Crystal & Symmetry & System & Functional & Remark & Result & measured \\
\hline
Al₂PSb & Pmc2₁ & - & r²SCAN & without LO-TO splitting & top zone-centre optical mode 422 cm-1 & - \\
SrY2F8 & C2/m & -0.5% uniaxial strain along [001] & r²SCAN & - & unit-cell edge length a 6.896 Å; cell parameter along the b axis 10.25 Å; lattice parameter c 4.183 Å; density 4.789 g/cm^3; average nearest-neighbor distance 2.277 Å; shortest Sr nearest-neighbour distance 2.532 Å & - \\
NbTaC₂ & Pmmn & - & LDA & - & E_form -0.68 eV atom⁻¹ & - \\
NiCuV₆ & Pm-3 & - & LDA & - & V/N 12.0 Å3/atom & - \\
Mg2Sn2P3As & C2 & - & r²SCAN & - & frequency of the lowest Γ-point optical mode (negative values denote imaginary frequencies) 83.14 cm-1 & - \\
Hf₂CaSrN₄ & P4mm & +1.6% biaxial strain in the (001) plane, other dimensions held & GGA-PBEsol & - & elastic strain energy 7.120 meV atom⁻¹; average in-plane stress (σxx + σyy)/2 (tensile > 0) 4.336 GPa & - \\
WC-type molybdenum mononitride & P-6m2 & +2.4% shear strain between [11-20] and [0001] & LDA & - & electronic DOS in a window of about ±0.2 eV centered on the Fermi energy 0.527 states/eV per atom; average Fermi velocity 6.326 10⁵ m/s; elastic strain energy 2.207 meV atom⁻¹; tangential stress 3.196 GPa & - \\
ferroelectric lithium metaniobate & R3c & - & r²SCAN & - & average lattice thermal conductivity at 300 K 4.737 W/m·K; κph(300 K) perpendicular to the c axis 4.259 W/m·K; c-axis κ_lat at 300 K 5.695 W/m·K; orientation-averaged phonon thermal conductivity at 300 K for isotopically pure material 4.747 W/m·K & thermal conductivity = 5.234 W/(m K) (295 K), thermal conductivity = 4.5 W/(m K) (single crystal, in the basal plane, 300 K), thermal conductivity = 4.4 W/(m K) (single crystal, along c, 300 K) \\
Ga2AlN2As & P3m1 & on the lattice of Ga2AlN2P & HSE06 & - & electronic DOS in a window of about ±0.2 eV centered on the Fermi energy 0.089 states/eV per atom & - \\
CdAuCsTe₂ & Cmme & - & GGA-PBEsol & - & V/N 35.3 Å3/atom & - \\
RhNbSi & F-43m & - & PET-OMAD-S (machine-learned potential) & - & E_form -0.68 eV atom⁻¹ & - \\
LaLiSTe & P3m1 & - & r²SCAN & - & frequency of the lowest Γ-point optical mode (negative values denote imaginary frequencies) 85.58 cm-1 & - \\
Hf6AuSn & Pm-3 & - & PET-OMat-S (machine-learned potential) & - & Hill-averaged shear modulus GH 68.19 GPa; aggregate Young's modulus Y (VRH) 172.0 GPa; single-crystal elastic constant C11 265.1 GPa; single-crystal elastic constant C12 47.38 GPa; single-crystal elastic constant C44 49.38 GPa; maximum zone-centre vibrational frequency of the computational cell 207.5 cm-1 & - \\
K₂CsCl₃ & P-3m1 & - & r²SCAN & - & frequency of the lowest Γ-point optical mode (negative values denote imaginary frequencies) 55.27 cm-1 & - \\
Mo₃N & P6₃22 & - & PBEsol+DMFT & - & max. long-lived d moment (PM state) 0.083 μ_B; maximum equal-time d-shell moment 1.775 μ_B; quasiparticle mass enhancement factor m*/mb 1.138 & - \\
Ga₅InSb₆ & P31m & - & GGA-PBEsol & - & single-crystal elastic constant C44 22.67 GPa; Poisson's ratio from the Hill-averaged bulk and shear moduli 0.263; empirical Vickers hardness estimate 4.190 GPa; longitudinal sound velocity vl (polycrystalline) 3.921 km/s; shear sound speed (polycrystalline) 2.224 km/s; Debye temperature from elastic constants 238.4 K & - \\